formula	symmetry	system	method	remark	result	experimental value
trigonal In₃GaTeSe₃	P3m1	Si_In center (next to 1 In and 3 Se), 8.33% Si substitution	PBE+D3(BJ)	-	theoretical HOMO-LUMO energy gap ΔEHL 0.000 eV	-
monoclinic InGaS₃	Cc	-	PET-OMAD-S (machine-learned potential)	-	average volume per atom 23.8 Å^3/atom	-
YAlO3	R-3c	(11-20) surface, 5.3 Å film	DFT-PBE	-	theoretical E_gap 4.05 eV	-
tetragonal HfNi₂Si₂	I4/mmm	-	DFT-PBE	-	density of states within about 0.2 eV of the Fermi energy 0.517 states/eV per atom	-
trigonal CdHgZnTe₃(112̄0) surface	P3m1	film thickness 4.5 Å	HSEsol	-	theoretical direct gap Eg,dir 2.539 eV	-
tetragonal Mg₂SnSiN₄(100) surface	I4̄	film thickness 11.8 Å	DFT-PBEsol	doubtful: it includes the strain energy of another functional's geometry	surface energy 2.95 J/m^2	-
RuNiSi4	P4/mmm	(101) surface, 12.8 Å film	SevenNet-l3i5 (machine-learned potential)	-	surface energy 1.06 J/m^2	-
TiFeB2	Pmn21	(110) surface, 8.0 Å film	DFT (r2SCAN)	not the ground state; doubtful: it includes the strain energy of another functional's geometry	surface energy 3.18 J/m^2	-
monoclinic In₃Ga₂AlP₆	Pm	-	DFT-PBE	-	hole effective mass mh* harmonically averaged over directions 0.177 mₑ; Ga₅AlP₆–In₅AlP₆ mixing energy (Pm endmembers as reference) 14.69 meV atom⁻¹	-
monoclinic Al₄P₂SbAs	Pm	-	SevenNet-l3i5 (machine-learned potential)	-	Al₂PAs–Al₂PSb mixing energy (R3m endmembers as reference) 16.55 meV atom⁻¹	-
β-H₂CdO₂	-	Hᵢ⁰ center, biaxial ε∥ = +1%, (0001) plane in the ordered lattice's basis, cell size 45 atoms	DFT (LDA)	-	theoretical maximum gap around the Fermi energy 1.305 eV; theoretical HOMO-LUMO energy gap ΔEHL 0.000 eV	H2CdO2 (P-3m1): band gap = 4.45 eV (nanostructure, 40 nm, optical absorption)
orthorhombic NbMoGe₄	Pmc2₁	-	PET-MAD-S 1.6 (machine-learned potential)	-	incompressibility 150 GPa	-
orthorhombic ReCoP(010) surface	Pnma	film thickness 5.7 Å	DFT-PBE	-	density of states within about 0.2 eV of the Fermi energy 1.144 states/eV per atom	-
tetragonal Fe₂CoNi(100) surface	I4̄m2	film thickness 3.5 Å	DFT-PBE	-	density of states within about 0.2 eV of the Fermi energy 1.015 states/eV per atom; spin polarisation near the Fermi level -66.27 %; maximum spin magnetic moment on a single atom 2.936 μ_B	-
trigonal TiMoN₂(101̄0) surface	P3̄m1	film thickness 4.9 Å	DFT (LDA)	-	density of states within about 0.2 eV of the Fermi energy 0.512 states/eV per atom	-
tetragonal gallium(III) phosphide	I4̄m2	Se_P center, doped at 1 in 16, biaxially strained by +2.4% in the (001) plane	PET-OMat-S (machine-learned potential)	-	substitution energy -0.07 eV	-